PBE+D3 run on Cr5B3 [I4/mcm] finished: mean atomic volume = 8.9 A^3/atom; vs measured: volume 9.18 Å³/atom (diffraction)
DFT (PBEsol) run on Cu3 K1 S2 [C2/m] finished: unit cell dimension a = 14.352 Å, lattice constant b = 3.823 Å, lattice parameter c = 8.164 Å, crystallographic angle β = 113.04 deg; vs measured: a = 14.773, b = 3.946, c = 8.182 Å (single crystal, X-ray diffraction, on the paper's own axes)
r2SCAN+rVV10 run on rock salt calcium monoselenide [Fm-3m] finished: static dielectric constant κ = 10.7; vs measured: static permittivity 7.8
MS2 run on B4C [Cm] (remark: in the model cell's axes, which needn't be the real crystal's) finished: elastic modulus C11 = 534 GPa, elastic modulus C12 = 104 GPa, elastic modulus C13 = 95.0 GPa, elastic modulus C33 = 590 GPa, elastic modulus C44 = 218 GPa, elastic modulus C66 = 201 GPa